{"compound": "Ba2F3Cl", "space_group": "#160", "method": "DFT (PBEsol)", "static ε_r": 7.5}
{"compound": "LaNaOS", "space_group": "#129", "method": "PBE+D3(BJ)", "hole effective mass (harmonic mean over directions) [m_e]": 0.730}
{"compound": "cubic YSn3", "system": "on the lattice of YPb3", "method": "DFT-LDA", "Hill shear modulus [GPa]": 12.52, "Hill-averaged Young's modulus [GPa]": 34.25, "elastic modulus C11 [GPa]": 51.82, "elastic modulus C12 [GPa]": 38.82, "elastic modulus C44 [GPa]": 19.38, "Hill-averaged Poisson ratio": 0.368}
{"compound": "Y2HfZrO7", "space_group": "#8", "system": "on the lattice of Y2HfGeO7", "method": "HSE06 hybrid DFT", "calculated band gap [eV]": 5.88}
{"compound": "GeF2", "space_group": "Fm-3m", "method": "rev-vdW-DF2", "formation energy from the elements [eV per atom]": -2.03, "experiment": "GeF2 (P212121): formation enthalpy = -157.35 kcal/mol, or -2.2745 eV/atom (298 K)"}
{"compound": "CsGa7", "space_group": "R-3m", "system": "-4.5% uniaxial strain along [1-100], other dimensions held", "method": "DFT (PBEsol)", "electronic density of states near the Fermi level (within about 0.4 eV) [states/eV per atom]": 0.150, "energy difference ΔE with respect to the unstrained lattice [meV per atom]": 13.56, "uniaxial stress (tension positive) [GPa]": -4.383}
{"compound": "Ge3Si3N8", "space_group": "Pm", "system": "+2% biaxial strain in the (100) plane", "method": "DFT (PBE)", "remark": "doubtful", "energy difference ΔE with respect to the unstrained lattice [meV per atom]": 9.680}
{"compound": "MnMoP2", "space_group": "#164", "method": "DFT (PBEsol)", "formation energy from the elements [eV per atom]": -0.65}
{"compound": "ZnSn3O4", "space_group": "#99", "system": "at 1.5 GPa", "method": "r2SCAN+rVV10", "cell length a [angstrom]": 3.801, "lattice parameter c [angstrom]": 8.987, "density [g/cm³]": 6.210, "mean NN distance [angstrom]": 2.121, "shortest Sn–X distance (X in the first shell) [angstrom]": 2.190, "longest Sn–neighbour distance in the first coordination sphere [angstrom]": 2.236}
{"compound": "GeBi2SeTe3", "space_group": "#44", "method": "AM05", "remark": "doubtful: it includes the strain energy of another functional's geometry", "formation energy from the elements [eV per atom]": -0.11}
{"compound": "PtSb2", "space_group": "#205", "system": "on the lattice of AuSb2", "method": "DFT (PBE)", "mean NN distance [angstrom]": 2.812, "average distance from the Pt site to its 6 nearest neighbors [angstrom]": 2.812}
{"compound": "Bi2Se2Te", "system": "sheet", "method": "DFT-LDA", "mean NN distance [angstrom]": 2.902, "vertical distance between the top and bottom atoms [angstrom]": 7.204, "cell length a [angstrom]": 4.154, "average distance from the Bi site to its 3 nearest neighbors [angstrom]": 2.832}
{"compound": "B2 TaRu", "space_group": "#221", "method": "MS2", "cell volume per atom [A^3/atom]": 15.5, "experiment": "volume = 16.19 Å³/atom (diffraction)"}
{"compound": "Ba2ZrTiO6", "space_group": "#123", "system": "-2.4% biaxial strain in the (100) plane, other dimensions held", "method": "rigid-ion Morse (force field)", "energy difference ΔE with respect to the unstrained lattice [meV per atom]": 22.03, "average in-plane normal stress (+ tensile, − compressive) [GPa]": -11.37}
{"compound": "wurtzite CdTe", "space_group": "#186", "system": "-1% biaxial strain in the (0001) plane", "method": "Stillinger-Weber (force field)", "cell volume per atom [A^3/atom]": 33.5, "experiment": "unstrained CdTe (F-43m): volume = 34.01 Å³/atom (diffraction)"}
{"compound": "In2BrI", "space_group": "Cm", "system": "-2% biaxial strain in the (001) plane", "method": "DFT-LDA", "remark": "doubtful", "hole effective mass (harmonic mean over directions) [m_e]": 0.165}
{"compound": "Hf2TiS6", "system": "2D sheet", "method": "vdW-DF", "valence band maximum below the vacuum level [eV]": 6.34}
{"compound": "rock-salt GeSe", "space_group": "#225", "method": "WC", "cell volume per atom [A^3/atom]": 21.6, "experiment": "GeSe (Pnma): volume = 22.91 Å³/atom (diffraction)"}
{"compound": "TaMoSTe3", "space_group": "#156", "method": "r2SCAN+rVV10", "electronic density of states near the Fermi level (within about 0.2 eV) [states/eV per atom]": 0.575}
{"compound": "NiIrCu", "space_group": "#107", "system": "at 3 GPa", "method": "r2SCAN+rVV10", "electronic density of states near the Fermi level (within about 0.2 eV) [states/eV per atom]": 1.224, "mean Fermi velocity ⟨v_F⟩ [10⁵ m/s]": 2.759}
{"compound": "HfGeSi4N8", "space_group": "#82", "method": "PET-OMat-S (machine-learned potential)", "formation energy from the elements [eV per atom]": -0.91}
{"compound": "InGaAlN3", "space_group": "#156", "system": "+1.2% uniaxial strain along [0001]", "method": "PET-MAD-S 1.6 (machine-learned potential)", "energy difference ΔE with respect to the unstrained lattice [meV per atom]": 1.640, "uniaxial stress (tension positive) [GPa]": 3.587}
{"compound": "Ru3Ir", "space_group": "#25", "method": "r2SCAN meta-GGA", "cell length a [angstrom]": 2.715, "lattice parameter b [angstrom]": 4.293, "lattice parameter c [angstrom]": 4.709, "density [g/cm³]": 14.99, "mean NN distance [angstrom]": 2.656, "shortest Ir–X distance (X in the first shell) [angstrom]": 2.661}
{"compound": "MgZn2-type ZrRu2", "method": "DFT (PBEsol)", "formation energy from the elements [eV per atom]": -0.36}